- Ga5AlAs6 (Cm): PBEsol ΔH_f -0.33 eV atom⁻¹
- HfZrS4, 2D form, +6% biaxial strain in its plane: PBE0@PBE calculated E_gap 3.50 eV
- hafnium disulphide (HfS2), 2D form: PBEsol EA 5.18 eV
- alpha′-Ag3In (Pm-3m): PBEsol frequency of the lowest Γ-point optical mode (negative values denote imaginary frequencies) 97.55 cm^-1
- spinel MgRh2O4: PBE calculated E_gap 1.14 eV
- cadmium(II) sulfide (CdS) (P6_3mc): MACE-MPA-0 (machine-learned potential) ΔH_f -0.65 eV atom⁻¹; vs lab value: CdS (greenockite, P63mc): formation enthalpy -161.9 kJ/mol (298.15 K)
- Hf2VNbSi4 (Pmmm): rev-vdW-DF2 density of states within about 0.2 eV of the Fermi energy 0.552 states/eV per atom
- CdZnSe2 (P-4m2): PBEsol total-energy difference E − E_P3m1 -14.76 meV/atom
- TaNbO5 (Pm), -1.2% biaxial strain in the (001) plane: PET-OMAD-S (machine-learned potential) (remark: without LO-TO splitting) ω_max(Γ) 813 cm^-1
- gamma-Si3N4 (Fd-3m): HSE06@PBE calculated E_gap 4.75 eV; vs lab value: band gap 5.05 eV (γ, spinel, direct)
- TaZrC (P3m1): WC density of states within about 0.2 eV of the Fermi energy 0.997 states/eV per atom, average electron speed at the Fermi level 2.825 10⁵ m/s
- C5Si (P3m1), -1.5% biaxial strain in the (0001) plane: PBE m_h* (harmonic average over directions) 0.539 mₑ
- cadmium indium selenide (CdIn2Se4) (Ama2): r2SCAN (remark: doubtful: it includes the strain energy of another functional's geometry) energy relative to the I-42m ordering 15.44 meV/atom
- La3MnAl2O9 (P4/mmm): PBEsol largest atomic spin magnetic moment 3.369 μ_B
- hexagonal InGaO3: MACE-MPA-0 (machine-learned potential) atomic volume 12.0 A^3/atom; vs lab value: volume 11.42 Å³/atom (diffraction)
- Cs2VW3O12 (Cm): r2SCAN magnetization M 0.06 Bohr magnetons per atom
- Bi5Sb3S12 (Pm): r2SCAN+rVV10 (remark: doubtful: it includes the strain energy of another functional's geometry) ΔH_f -0.45 eV atom⁻¹
- Fe2CoPd (P4/mmm): EAM (force field) bulk modulus B_0 158 GPa
- Ga2Sb2S3Te3 (Cm): PBE (remark: doubtful: the gap is so narrow that the bands may be crossed or inverted) calculated E_gap 0.04 eV
- Na2MnO3 (C2/m): HSEsol (remark: not the ground state) magnetization M 0.50 Bohr magnetons per atom
- Pb3S2Se (P-3m1): HSE06@PBE calculated smallest direct gap 0.613 eV
- TiMo2VTe8 (Pm), -1.2% biaxial strain in the (001) plane: PBE+D3(BJ) a-axis lattice constant 6.358 Å, lattice parameter b 3.400 Å, length of lattice vector c 13.10 Å, density ρ 7.695 g cm⁻³, average nearest-neighbour interatomic distance 2.707 Å, shortest Te–neighbor distance in the first coordination shell 2.646 Å
- Mg3Cu2O5 (I4/mmm): PBE density of states within about 0.2 eV of the Fermi energy 0.282 states/eV per atom, VRH shear modulus G 89.22 GPa, Hill-averaged Young's modulus 224.0 GPa, single-crystal elastic constant C11 282.6 GPa, single-crystal elastic constant C12 70.37 GPa, single-crystal elastic constant C13 101.0 GPa
- NiCr2Se4 (Fd-3m), +1.5% uniaxial strain along [001], other dimensions held: PBE (remark: doubtful) magnetization M 0.63 Bohr magnetons per atom